Calculated properties

r²SCAN gives Sr<sub>3</sub>WS<sub>6</sub> (C2/m, #12) an atomic volume of 25.7 Å3/atom.

r²SCAN predicts that NiPtRu<sub>6</sub> (P4/nmm, #129) has an atomic volume of 13.5 Å3/atom.

HSE06+D3 predicts that C6N4 (Pm-3m) has an atomic volume of 6.4 Å3/atom.

PBEsol gives W3Cr2 (P4/mmm) an atomic volume of 13.9 Å3/atom.

WC gives CoNiAl2 (I4/mmm) an atomic volume of 11.6 Å3/atom.

PBEsol predicts that ordered Mg<sub>0.5</sub>Zn<sub>0.5</sub>O (Pna2<sub>1</sub>, #33) has an atomic volume of 11.9 Å3/atom.

PET-MAD-S 1.6+D3(BJ) (machine-learned potential) gives C<sub>28</sub>H<sub>24</sub>N<sub>2</sub>O<sub>4</sub>S<sub>4</sub> (P-1, #2) (at 0.5 GPa) an atomic volume of 9.8 Å3/atom. Experiment gives C28H24N2O4S4 (P-1) at ambient pressure a volume of 10.78 Å³/atom (296 K, diffraction).

PBEsol gives Ba<sub>3</sub>La<sub>6</sub>CoNi<sub>2</sub> (P-31m, #162) an atomic volume of 35.2 Å3/atom.